[PBEsol] ZrTiCoPd (P4mm, #99): elastic constant C13 = 130.6 GPa, elastic constant C33 = 269.2 GPa, elastic constant C44 = 50.49 GPa, VRH Poisson's ratio = 0.382, aggregate compressional wave velocity V_P = 5.213 km/s, speed of sound (shear waves, polycrystal) = 2.278 km/s
[HSE06] Hf2Ni4ZnAl (10-10) surface (P-3m1, #164), thickness t = 10.5 Å: mean density of states in a window of roughly ±0.2 eV centred on E_F = 0.406 states/eV per atom
[optB88-vdW] BaTiO3 (C2221), Ca substituting for Ba (site 1 of 2), 1 in 6 (remark: doubtful: it includes the strain energy of another functional's geometry): energy of substitution = 0.7 eV
[mBEEF] NbMoRuC (P-6m2, #187), Nb-site Zr, sublattice concentration 1/8: mean density of states in a window of roughly ±0.4 eV centred on E_F = 0.596 states/eV per atom
[optB86b-vdW] MgV2O4 (Imma, #74), O-site Se (next to 2 Mg and 2 V), sublattice concentration 1/16: mean density of states in a window of roughly ±0.4 eV centred on E_F = 0.466 states/eV per atom, electron spin polarization in an energy window around E_F = 94.70 %, net μ_spin per cell = 16 μ_B, maximum local spin moment = 2.027 μ_B
[HSE06] CaY4Rh5 (101) surface (P4/mmm, #123), thickness t = 10.0 Å: mean density of states in a window of roughly ±0.2 eV centred on E_F = 0.399 states/eV per atom
[HSE06] Nb2Cu (101) surface (I4/mcm, #140), thickness t = 5.7 Å: calculated energy band gap = 0.0 eV
[PBEsol] Sr2CuF6 (Cmce, #64), neutral Sr monovacancy, periodic cell with 36 atoms: maximum local spin moment = 0.368 μ_B
[SOGGA] Pb4S2SeTe (10-10) surface (R-3m, #166), thickness t = 3.7 Å (remark: doubtful: it includes the strain energy of another functional's geometry): E_surf = 0.5 J/m2
[HSE06] D019 Ti3In (P63/mmc), Si substituting for In, 1 in 6: energy of substitution = -1.2 eV
[HSE06] LaRhSn2 (100) surface (Cmcm, #63), thickness t = 4.5 Å: work function Φ = 3.4 eV
[LDA] SiAs, 2D sheet: electron affinity (EA) = 3.8 eV
[r2SCAN+D3(BJ)] SrMg8Zn4 (C2/m, #12), neutral antisite Mg on the Zn sublattice, 26-atom cell, μ_i = μ_i(pure element): E_f = 0.4 eV
[PBEsol] Au3InGaSn (P2_1/m, #11), neutral Au monovacancy (next to 3 Au, 3 Ga, 3 In and 1 Sn), 24-atom cell, μ_i = μ_i(pure element): E_f = 0.9 eV
[SCAN+rVV10] KClF2 (11-20) surface (R-3m, #166), thickness t = 10.8 Å: electron affinity (EA) = 2.8 eV
[r²SCAN] YNi11Si (C2/m, #12), neutral Ni monovacancy (next to 8 Ni and 2 Si), periodic cell with 26 atoms: mean density of states in a window of roughly ±0.4 eV centred on E_F = 0.968 states/eV per atom, electron spin polarization in an energy window around E_F = -54.97 %, net μ_spin per cell = 10.13 μ_B, maximum local spin moment = 0.683 μ_B
[HISS+SOC] CsHS2O7 (001) surface (P-1, #2), thickness t = 8.6 Å: ionization potential (IP) = 9.0 eV
[LDA] Mg3Zr4 (001) surface (I4/mmm, #139), thickness t = 16.9 Å: work function Φ = 3.4 eV
[r2SCAN+D3(BJ)] BiSb5Se3Te6 (P3m1, #156), neutral native Se interstitial, 45-atom cell, μ_i = μ_i(pure element): E_f = 1.1 eV
[PBEsol] La4Ni3O8 (I4/mmm), Si substituting for Ni (site 1 of 2), 1 in 6 (remark: doubtful: the cell isn't fully relaxed): mean density of states in a window of roughly ±0.4 eV centred on E_F = 0.204 states/eV per atom, electron spin polarization in an energy window around E_F = -37.87 %, net μ_spin per cell = 2.359 μ_B, maximum local spin moment = 0.786 μ_B
[PBEsol] CsK2OsO4 (I-4m2, #119): net magnetization = 0.1 μB/atom
[HSE06] AgAl6 (11-20) surface (R-3m, #166), thickness t = 7.2 Å: calculated energy band gap = 0.0 eV
[PET-OMAD-S (machine-learned potential)] Ag2AsSe3 (Imm2, #44): ΔH_f = 0.0 eV per atom
[PBEsol] L12 Mn3Sb (111) surface (Pm-3m, #221), thickness t = 8.7 Å: E_surf = 1.8 J/m2
[r²SCAN] Ag3AsS4 (Pmn21), (100) surface, 11.6 Å film: E_surf = 0.3 J/m2
[HSE06] Cs2LuAgCl6 (Fm-3m), neutral Ag-on-Cs antisite, 40-atom cell, from the pure elements (remark: doubtful: it includes the strain energy of another functional's geometry): E_f = 3.9 eV
[N12] orthorhombic CaF2: volume per atom = 12 Å³/atom [measured: CaF2 (Fm-3m): volume 13.50 Å³/atom (100 K, diffraction)]
[TASK] SrMoO4 (100) surface (Cmcm, #63), thickness t = 11.4 Å: electron affinity (EA) = 2.7 eV
[HSE06] ReO3 (P6/mmm, #191): mean density of states in a window of roughly ±0.2 eV centred on E_F = 0.161 states/eV per atom, ⟨v_F⟩ = 8.923 10⁵ m/s
[HSE06] Ag2MnSnS4 (I-42m, #121), Sn-site Al, sublattice concentration 1/4: mean density of states in a window of roughly ±0.4 eV centred on E_F = 0.182 states/eV per atom, electron spin polarization in an energy window around E_F = 74.31 %, net μ_spin per cell = 19 μ_B, maximum local spin moment = 4.470 μ_B
[r²SCAN] D88 Zr5Si3, Zr-site Ir (8-fold site), sublattice concentration 1/20: a-axis lattice constant = 7.945 Å, lattice constant c = 5.534 Å, mean dopant–neighbour distance over the 8 closest atoms = 2.737 Å, atomic volume change ΔΩ/Ω_0 = -1.968 %
[PBEsol] ScIn2AlN4 (R3m, #160): elastic constant C33 = 412.0 GPa, elastic constant C44 = 108.5 GPa, VRH Poisson's ratio = 0.257, aggregate compressional wave velocity V_P = 7.365 km/s, speed of sound (shear waves, polycrystal) = 4.213 km/s, Debye temperature derived from elastic moduli = 623.9 K